DFT results

In2Te5 [I4/m] | PBE+D3(BJ) | cell volume per atom: 34.0 Å3/atom; vs experiment: In2Te5 (C2/c): volume 35.19 Å³/atom (diffraction)
Mg5CdS6 [P31m] | DFT (PBEsol) | cell volume per atom: 22.9 Å3/atom
PdNiGeSi [P21/m] | r2SCAN+rVV10 | cell volume per atom: 14.0 Å3/atom
1T-titanium(IV) selenide [P-3m1] | PBE+D3(BJ) | cell volume per atom: 20.5 Å3/atom; vs experiment: volume 21.80 Å³/atom (diffraction)
TiSnS4 [Imma] | DFT (LDA) | cell volume per atom: 20.8 Å3/atom
CdZn2O3 [Cmc21] | DFT (LDA) | cell volume per atom: 12.8 Å3/atom
CaMgTe2 [P3m1] | PET-OMAD-S (machine-learned potential) | cell volume per atom: 38.1 Å3/atom
In4AsP3 [Amm2] | PET-OMat-S+D3(BJ) (machine-learned potential) | cell volume per atom: 26.3 Å3/atom